Formula, Space group, Functional, Remark, Result, expt.
RbAsS2, C2/c, HSE06, -, theoretical least direct gap 3.04 eV, -
Os4Sb12Th, "Im-3, cubic", HSE06, -, theoretical least direct gap 1.10 eV, -
BPH4, Pmn21, HSE06, -, theoretical least direct gap 6.00 eV, -
Ba4Bi3KO, "I4/mcm, tetragonal", HSE06, -, theoretical least direct gap 1.41 eV; theoretical band gap with spin-orbit coupling 1.07 eV, -
K2SnSb2, Ibam, r²SCAN+rVV10, -, theoretical least direct gap 0.66 eV, -
Cs2MoN4Si, "F-43m, cubic", HSE06, -, theoretical least direct gap 3.34 eV; density 5.27 g/cm³, -
HfO6Pb2Ti, "P4mm, tetragonal", HSE06, -, theoretical least direct gap 3.90 eV; theoretical band gap with spin-orbit coupling 3.21 eV, -
BeSb2Sn, "I-42d, tetragonal", HSE06, -, theoretical least direct gap 0.79 eV, -
BiScO3, Pnma, HSE06, -, theoretical least direct gap 4.05 eV; theoretical band gap with spin-orbit coupling 3.52 eV, -
CdIn2P4Pb, "I-4, tetragonal", HSE06, -, theoretical least direct gap 0.54 eV, -
CuAgP4, P-1, HSE06, -, theoretical least direct gap 1.49 eV, -
ordered Mg0.5Zn0.5O, "I41/amd, tetragonal", HSE06, -, theoretical least direct gap 4.89 eV, "Mg0.5Zn0.5O (alloy, P63mc): band gap = 4.5 eV (film)"
Cl5GaHg2, "P2/c, monoclinic", HSE06, -, theoretical least direct gap 3.95 eV; theoretical band gap with spin-orbit coupling 3.76 eV, -
O6Po2Ti, "Pbcn, orthorhombic", HSE06, -, theoretical least direct gap 3.63 eV; theoretical band gap with spin-orbit coupling 2.75 eV; density 7.96 g/cm³; energy above competing phases 18 meV/atom, -
boron nitride, "Pm, monoclinic", HSE06, -, theoretical least direct gap 2.22 eV, "BN (hexagonal layered, P63/mmc): smallest direct gap = 6.36 eV (film, 300 K, photocurrent excitation spectroscopy)"
AlCl2Se2Y, "P2/c, monoclinic", HSE06, -, theoretical least direct gap 4.24 eV, -
HgZn2AsI3, Pmm2, HSE06, -, theoretical least direct gap 1.83 eV, -
ordered BeTe0.8S0.2, "P21, monoclinic", r²SCAN+rVV10, -, theoretical least direct gap 2.82 eV, -
Ni7O8, "C2/m, monoclinic", r²SCAN+U, -, theoretical least direct gap 0.92 eV, -
ordered GaSb0.25As0.75, "P-43m, cubic", r²SCAN+rVV10, -, theoretical least direct gap 0.46 eV, "GaSb0.25As0.75 (alloy, F-43m): band gap = 1.08 eV (film, 300 K, photoemission)"
NdSe2Tl, "R-3m, rhombohedral", HSE06, 4f levels left out, theoretical least direct gap 2.44 eV; theoretical band gap with spin-orbit coupling 1.63 eV, -
CuAu2O4, I41/a, r²SCAN+U, -, theoretical least direct gap 0.75 eV, -
BiCl2DyO2, "Pmma, orthorhombic", HSE06, 4f levels left out, theoretical least direct gap 5.42 eV, -
CdNa2SnTe4, "I-42m, tetragonal", HSE06+D3, -, theoretical least direct gap 1.54 eV; theoretical band gap with spin-orbit coupling 1.28 eV; density 4.56 g/cm³; energy above competing phases 105 meV/atom, -
scandium(III) sulfide, "C2/m, monoclinic", HSE06, -, theoretical least direct gap 1.75 eV, Sc2S3 (Fddd): band gap = 2.78 eV
Ca11Fe2N10, "Cm, monoclinic", HSE06, -, theoretical least direct gap 1.60 eV, -
CaNa8O12PdSc4, "P-1, triclinic", HSE06, -, theoretical least direct gap 4.14 eV; theoretical band gap with spin-orbit coupling 4.04 eV, -
N2SrZr, "R-3m, rhombohedral", HSE06, -, theoretical least direct gap 1.72 eV; density 5.95 g/cm³; energy above competing phases 11 meV/atom, -
Se2S, P21/c, HSE06, -, theoretical least direct gap 2.40 eV, -
Be3PdTe4, "P42/mmc, tetragonal", HSE06, -, theoretical least direct gap 2.02 eV, -
BaN3TiY, "C2/c, monoclinic", HSEsol, -, theoretical least direct gap 2.32 eV; theoretical band gap with spin-orbit coupling 2.28 eV; density 5.75 g/cm³; energy above competing phases 75 meV/atom, -
CdHg5S6, "Cm, monoclinic", HSE06, -, theoretical least direct gap 0.63 eV; density 6.99 g/cm³; energy above competing phases 1 meV/atom, -